1. La2Y68Th3Mo11O144 (#1): r²SCAN formation enthalpy -3.58 eV atom⁻¹
2. ScNiAl (#189): r²SCAN formation enthalpy -0.64 eV atom⁻¹
3. 1T-ZrTe2: r²SCAN formation enthalpy -1.07 eV atom⁻¹ [experimental value: formation enthalpy = -294.1 kJ/mol (powder, 298.15 K, fluorine combustion calorimetry)]
4. TlGa3Mo3O11 (P63mc): r²SCAN formation enthalpy -2.00 eV atom⁻¹
5. NaSr2(SO4)(SeO4)(OH) (#152): r²SCAN formation enthalpy -1.97 eV atom⁻¹
6. CdAl2SiP4 (#7): r²SCAN formation enthalpy -0.49 eV atom⁻¹
7. In4Ga2SbAs5 (#25): r²SCAN formation enthalpy -0.36 eV atom⁻¹
8. Ti2TaO6 (#136): r²SCAN formation enthalpy -3.22 eV atom⁻¹